DFT results

Formula & Symmetry & Case & Method & Result & lab value \\
\hline
cubic caesium tin bromide (CsSnBr3) & Im-3 & - & hybrid DFT (HSE06) & calculated Eg 0.9 eV & - \\
triclinic Rb2C2O5 & P-1 & - & DFT (r2SCAN) & ρ 2.93 g cm⁻³; cohesive energy (E_coh) 5.18 eV/atom & - \\
monoclinic WSeCl3 & C2/m & - & hybrid DFT (HSE06) & calculated Eg 2.1 eV & - \\
monoclinic LiTi3O2N2 & C2/m & - & DFT (r2SCAN) & net magnetic moment μ 0.0 μ_B/atom & - \\
monoclinic RbCrCl3 & C2/c & - & r²SCAN+U+rVV10 & volume per atom 26 Å3/atom & - \\
orthorhombic ThMnNi4 & Pmma & - & DFT (r2SCAN) & formation energy -0.4 eV/atom & - \\
rhombohedral Li4Mo3O8 & R3m & - & DFT (r2SCAN) & calculated minimum direct energy gap 1.69 eV & - \\
VWN2 & Pbcm & - & DFT (r2SCAN) & net magnetic moment μ 0.0 μ_B/atom & - \\
LaPt2Al & I41/amd & - & DFT (r2SCAN) & volume per atom 21 Å3/atom & - \\
trigonal Eu2OCl2 & P-3m1 & - & DFT (PBE) & highest magnetic moment on any atom 6.68 μB; magnetisation μ0M 1.25 T; absolute DOS spin polarization at EF 100 %; ferromagnetic stabilization energy relative to the lowest competing magnetic order 0.0 meV per magnetic atom & - \\
monoclinic aluminium metaphosphate (AlP3O9) & P2_1/c & - & DD-r²SCANH & DD-r2SCANH minimum direct gap minus fundamental gap 0.00 eV & - \\
ThC7 & C2/m & - & DFT (r2SCAN) & ρ 6.02 g cm⁻³; energy relative to competing phases 73 meV/atom; cohesive energy (E_coh) 7.48 eV/atom; density of states at the Fermi level 0.29 per eV per atom & - \\
Ta3NiN & Cmcm & - & DFT (r2SCAN) & formation energy -0.7 eV/atom & - \\
Na2S2O6 & P21/c & - & DFT (PBE) & volume per atom 18 Å3/atom & - \\
tetragonal Rb2CdSiS4 & I-42m & - & HSEsol & calculated Eg 4.1 eV & - \\
orthorhombic LiBH2S & Cmme & - & DFT (r2SCAN) & formation energy -0.5 eV/atom & - \\
tetragonal Sc3Co4Al & P4/mmm & - & DFT (r2SCAN) & formation energy -0.3 eV/atom & - \\
tetragonal LaMgIrSi2 & P4/nmm & - & DFT (PBE) & net magnetic moment μ 0.0 μ_B/atom & - \\
rhombohedral Cs5Pb2F9 & R32 & - & DFT (r2SCAN) & energy relative to competing phases 23 meV/atom & - \\
tetragonal LaIrPtSi2 & P4/nmm & - & DFT (r2SCAN) & volume per atom 18 Å3/atom & - \\
(CNCl)(CCl4) & P3m1 & - & r²SCAN+D4 & net magnetic moment μ 0.0 μ_B/atom & - \\
Ca2Pb & Pnma & - & DFT (PBE) & volume per atom 33 Å3/atom & - \\
triclinic SbAsP2Se6 & P1 & - & r²SCAN+rVV10 & calculated offset of the lowest direct gap above the band gap Eg in a free-standing single layer 0.19 eV; ionisation energy of a free-standing layer 5.64 eV; vacuum level offset ΔE_vac between the two sides of an isolated layer 0.17 eV; calculated ΔEg (free-standing 1L − bulk) 1.19 eV; net magnetic moment per unit area of a freestanding monolayer 0 μB per nm² & - \\
monoclinic KCu3Te2 & C2/m & - & DFT (r2SCAN) & volume per atom 23 Å3/atom & volume 23.66 Å³/atom (diffraction) \\
orthorhombic EuCu2 & Imma & - & DFT (r2SCAN) & highest magnetic moment on any atom 6.76 μB; magnetisation μ0M 1.45 T; absolute DOS spin polarization at EF 43 %; ferromagnetic stabilization energy relative to the lowest competing magnetic order 8 meV per magnetic atom & - \\
Na2MgGeTe4 & I-42m & - & r²SCAN+rVV10 & ρ 4.63 g cm⁻³; energy relative to competing phases 33 meV/atom; cohesive energy (E_coh) 2.99 eV/atom & - \\
rhombohedral MnRuBr6 & R3 & double counting: following, kelvin: 600 & PBEsol+DMFT at 600 K, paramagnetic & PM-phase electronic gap within DMFT 0.3 eV; maximum persistent local moment μ_loc (one Cartesian component, paramagnetic DMFT) 4.8 μB; largest instantaneous local magnetic moment along one axis from DMFT 4.80 μB & - \\
NaCu2F6 & C2/c & - & DFT (r2SCAN) & formation energy -2.0 eV/atom & - \\
cubic Ti3Cu & Pm-3m & - & DFT (r2SCAN) & ρ 5.53 g cm⁻³; cohesive energy (E_coh) 4.45 eV/atom; density of states at the Fermi level 1.318 per eV per atom & - \\
tetragonal Ba2InO3Cl & P4/nmm & - & DFT (PBE) & volume per atom 20 Å3/atom & - \\
tetragonal YbZnF4 & I4_1/a & - & DFT (r2SCAN) & formation energy -3.3 eV/atom & - \\
cubic Li2AlGe & Fm-3m & - & DFT (r2SCAN) & ρ 3.12 g cm⁻³; cohesive energy (E_coh) 2.82 eV/atom; density of states at the Fermi level 0.19 per eV per atom & - \\